CPNBr2 in #4 by r2SCAN+D4 -> mean atomic volume 26 Å^3/atom
UO3 (uranium oxide) in #191 by r2SCAN+U -> mean atomic volume 14 Å^3/atom; vs measured: UO3 (Pm-3m): volume 18.06 Å³/atom (diffraction)
KC8Br in #65 by r2SCAN+rVV10 -> mean atomic volume 14 Å^3/atom
CaCoTc2O6 (calcium cobalt technetium oxide) in #146 by r2SCAN+U -> mean atomic volume 12 Å^3/atom
CeTc2P2 (cerium technetium phosphide) in #139 by PBE -> mean atomic volume 17 Å^3/atom
RhSbO4 in #65, ISPIN = 1 by r²SCAN -> mean atomic volume 11 Å^3/atom
Lu-Cr-Al compound Lu2Cr15Al2 in #166 by PBE -> mean atomic volume 14 Å^3/atom
KCl3 (potassium chloride) in #10 by r²SCAN -> mean atomic volume 33 Å^3/atom